Simulation summary

r2SCAN predicts that the (210) surface of CuIn5S8 [F-43m] has an E_surf of 0.46 J/m². r2SCAN predicts that In₆S₇ [P2₁/m, no. 11] has a mean atomic volume of 23.4 Å^3/atom. In the lab, it shows a volume of 22.86 Å³/atom (diffraction). r²SCAN+rVV10 gives the neutral cadmium vacancy in Cd₅Te₄S [R3m, no. 160] a ΔM_tot per vacancy of 0.00 μB. r²SCAN+rVV10, with faces that a learned potential relaxed and DFT didn't gives Be₁₅Se₁₇ [Cmm2, no. 35] an energy of formation of a 5 nm nanocrystal based on surface slabs optimised with an ML potential instead of DFT of -0.769 eV per atom. r²SCAN+rVV10 gives a (011̄3) slab of Ge₂NbF₉ [P3̄c1, no. 165] (remark: perhaps lowered by a distortion) an E_surf of 0.25 J/m². r²SCAN+U+rVV10 gives a (001) slab of Cr₉Si₂O₁₅(CH₃)₂(BO₃) [P1̄, no. 2] an E_surf of 0.07 J/m². r²SCAN+rVV10 predicts that the (101) surface of BeGa2Se4 [I-42m] has an E_surf of 0.70 J/m². HSE06 predicts that InHgK₃TeS₃ [P2₁/c, no. 14] has a calculated smallest direct band-gap energy Eg,dir of 2.33 eV and a calculated energy gap including spin-orbit interaction of 2.25 eV. HSE06 predicts that V₆Mg₄Ca₅O₂₄ [I4₁22, no. 98] has a total magnetic moment per atom of 0.00 Bohr magnetons per atom. r2SCAN predicts that Mg2Hf4TiNbN8 [I4/mmm] has a ρ of 9.67 g/cm3, a formation energy ΔEcp relative to the most competing phases of 48 meV atom⁻¹, an atomisation energy per atom of 6.60 eV per atom and a total density of states (TDOS) at EF of 0.22 per eV per atom. r2SCAN gives BaPbAl4O2(BO3)4 [P-1] a mean atomic volume of 12.9 Å^3/atom. r2SCAN predicts that GdY₂Sc₃O₁₂ [Cm, no. 8] has a ΔEf of -3.13 eV per atom. r²SCANh predicts that Sn₈Zn₈Cu₁₅NaS₃₂ [P4̄, no. 81] has a ρ of 4.49 g/cm3 and a formation energy ΔEcp relative to the most competing phases of 11 meV atom⁻¹. RPBE gives the (111) surface of Mg6Ni16As7 [Fm-3m] a hydrogen adsorption energy calculated with the RPBE functional of -0.52 eV, a RPBE adsorption energy of CH₃ of 0.53 eV and a relative adsorption energy Ead(H) − Ead(CH₃) at the RPBE level of -1.05 eV. r2SCAN gives TiBa₂GeO₆ [Fm3̄m, no. 225] an EST (hole) of 0.32 eV and a hole polaron level depth (ε_pol − E_VBM) of 1.18 eV. G0W0 from r²SCAN (with r²SCAN's spin-orbit coupling added) gives thortveitite-type Sc₂Ge₂O₇ a smallest direct bandgap in single-shot GW (G₀W₀) with spin–orbit effects of 7.15 eV and a calculated direct QP gap minus fundamental QP gap (G_0W_0, SOC included) of 0.00 eV. r²SCAN+rVV10 gives a (101̄3) slab of In₂La₃KTe₃ [P3m1, no. 156] an E_surf of 0.61 J/m². r²SCAN+rVV10 predicts that PtZnSe₂ [P4₂/mmc, no. 131] has a ρ of 7.91 g/cm3, a formation energy ΔEcp relative to the most competing phases of 117 meV atom⁻¹ and an atomisation energy per atom of 3.79 eV per atom. r2SCAN predicts that CdPt₂Fe [I4/mmm, no. 139] has a ΔEf of -0.30 eV per atom. r2SCAN gives CoTiGe [Pnma, no. 62] a calculated energy gap of 0.00 eV. r²SCAN+rVV10 gives CuKRbP [Pbcm, no. 57] a shear modulus G of 11 GPa and an elastic modulus of 29 GPa. r2SCAN predicts that a (110) slab of Co₂MnSc [Fm3̄m, no. 225] has an E_surf of 1.92 J/m². r²SCAN+rVV10 predicts that CuKS [Cmcm, no. 63] has a calculated energy gap of 2.03 eV. a learned potential, harmonic, on a structure that the potential relaxed and DFT didn't predicts that KH₂S₃ [P1, no. 1] has a MLIP-predicted lowest ω_opt(Γ) (< 0 if imaginary) of 39 cm^-1, a highest zone-centre mode wavenumber from an ML force field neglecting LO/TO splitting of 2610 cm^-1, a lowest vibrational wavenumber among modes that double the unit cell (machine-learned force field, negative when imaginary) of 22 cm^-1, a MLIP minimum phonon frequency ω_min (negative if imaginary, otherwise 0) of 0 cm^-1, a maximum phonon frequency (machine-learning potential) of 2616 cm^-1 and an average vibrational frequency calculated with a machine-learned force field of 518 cm^-1.